Li3TaNb2Co3Al3 (space group Imm2) by WC (remark: doubtful) => hole eff. mass (directional harmonic avg.) 0.384 m_0
ordered Mg0.5Zn0.25Cd0.25S0.75Se0.25 (space group P4/mmm) by DFT (PBEsol) => calculated energy gap 0.0 eV
Ca3SiO (space group Imma), Ti substituting for Ca (11-fold site), 8.33% Ti by r2SCAN meta-GGA (remark: doubtful: the moment doesn't fit the electron count, so bands are partly filled on this k-mesh) => total magnetic moment per cell 1.778 μB, max. atomic spin moment ms 1.083 μB
WSnS2Te2 (space group P1) by HSE06+D3(BJ) => DOS near EF (about ±0.4 eV) 0.189 states/eV per atom
SrFeCoSi2 (space group I-4m2) by DFT (PBEsol) => DOS near EF (about ±0.2 eV) 0.612 states/eV per atom, isotropic shear modulus μ (Hill approximation) 70.01 GPa, E_VRH 165.4 GPa, C11 216.7 GPa, C12 66.17 GPa, C13 48.17 GPa
IrAl2 (space group P-62m) by PET-OMAD-S (machine-learned potential) => formation enthalpy -0.8 eV atom⁻¹
TiAgIn(11-20) slab (space group P63/mmc), 7.0 Å film by PET-OMAD-S (machine-learned potential) => surface energy 1.2 J m⁻²
antiperovskite Cu4N by DFT (PBEsol) => DOS near EF (about ±0.4 eV) 0.338 states/eV per atom
Au4InBi (space group Cmcm) by r2SCAN meta-GGA => formation enthalpy 0.0 eV atom⁻¹
AlPSe3 (space group R3), isolated sheet, 2 layers by HSE06+D3(BJ) => calculated energy gap 0.9 eV
Ag2TeI4(100) slab (space group I4/m), 16.0 Å film by WC => IP 5.9 eV
CrSi2-type NbGe2 by WC+SOC => DOS near EF (about ±0.2 eV) 0.412 states/eV per atom
Mg2Cd4SeTe5 (space group Pmm2), Li_Mg center (site 2 of 2), 1 in 4 by r2SCAN meta-GGA => substitution energy 1.2 eV
RaCuB2O5 (space group C2), Cr substituting for Cu, 1 in 6 by r²SCAN+rVV10 => total magnetic moment per cell 9 μB, max. atomic spin moment ms 3.138 μB
RbLi2Br2Cl (space group Imm2) by HSE06 hybrid DFT => ρ 3.092 g/cc, mean nearest-neighbour distance 2.667 Å, average distance from Cl to its 2 nearest neighbors 2.474 Å, average distance from Br to its 2 nearest neighbors 2.556 Å
MgAg3In3 (space group R-3) by PET-OMAD-S (machine-learned potential) (remark: without LO-TO splitting) => maximum zone-center phonon frequency (no LO-TO splitting) 248 cm⁻¹
MnPt4Pd3 (space group C2/m) by DFT (PBEsol) => a 5.485 Å, lattice constant b 5.483 Å, c 8.218 Å
Zr3GaC2 (space group P63/mmc), neutral Zr_Ga center, 36-atom cell by r2SCAN meta-GGA => mean radial displacement of the defect's first coordination shell (positive outward) 0.018 Å, largest host-atom relaxation distance 0.054 Å
In2Ga4AlSb7 (space group Imm2), neutral H_i center, 28-atom cell, from the pure elements by HSE06 hybrid DFT (remark: doubtful: it includes the strain energy of another functional's geometry) => formation energy 1.7 eV
La6In2Au10Ag3Ga9 (space group C2), close pair by PET-MAD-S 1.6 (machine-learned potential) (remark: doubtful) => pair association energy (negative favors association) 0.055 eV
CsVO3(010) slab (space group Pbcm), 18.2 Å film by DFT (PBEsol) => surface energy 0.2 J m⁻²
Pd3Au3Ga2 (space group P-62m) by PET-MAD-S 1.6 (machine-learned potential) => isotropic shear modulus μ (Hill approximation) 32.65 GPa, E_VRH 90.46 GPa, C11 181.6 GPa, C12 119.7 GPa, C13 117.9 GPa, C33 134.8 GPa
BaSrCdPBi(100) slab (space group Cmc21), 9.2 Å film by HSE06 hybrid DFT => mean nearest-neighbour distance 2.852 Å, separation of the film's two opposite outermost atomic planes 7.303 Å, minimum distance between any two atoms 2.559 Å
Ta2Pd4Hg3 (space group C2/m) by vdW-DF => DOS near EF (about ±0.4 eV) 0.646 states/eV per atom
MoRhPt(110) slab (space group I4mm), 7.7 Å film by r2SCAN meta-GGA => DOS near EF (about ±0.2 eV) 1.068 states/eV per atom
VCo2Si3 (space group R3m), Pt_Co center (next to 7 Si and 1 V), 1 in 8 by MS1 => DOS near EF (about ±0.4 eV) 0.326 states/eV per atom
ordered Mg0.5Cd0.5S (space group P-4m2), neutral V_S center, 32-atom cell, from the pure elements by DFT (PBEsol) => formation energy 3.2 eV
MgHfNi4 (space group F-43m), neutral V_Ni center, 24-atom cell, from the pure elements by DFT (PBEsol) => formation energy 2.1 eV
AlBAs2 (space group P1), neutral H_i center, 24-atom cell, from the pure elements by HSE06 hybrid DFT (remark: doubtful: it includes the strain energy of another functional's geometry) => formation energy 1.6 eV
Pt4Pd3Ni (space group C2/m), neutral Ni-on-Pd antisite (next to 2 Ni, 2 Pd and 8 Pt), 32-atom cell by SOGGA => DOS near EF (about ±0.4 eV) 1.559 states/eV per atom, degree of spin polarisation around EF -21.70 %, total magnetic moment per cell 9.079 μB, max. atomic spin moment ms 0.844 μB
NiAu2In (space group P4/mmm), neutral V_Ni center, 32-atom cell, from the pure elements by optPBE-vdW (remark: doubtful: it includes the strain energy of another functional's geometry) => formation energy 0.0 eV
Bi2OS2 (space group P4/nmm), P_S center (1-fold site), 12.5% P by r²SCAN+D3(BJ) => calculated largest energy gap near the Fermi level 0.888 eV, calculated energy gap between occupied and unoccupied states 0.000 eV; vs measured: Bi2OS2 (P4/nmm): optical gap 0.99 eV (from a Tauc plot that assumes a direct transition, at an unstated temperature, by diffuse reflectance, on a powder)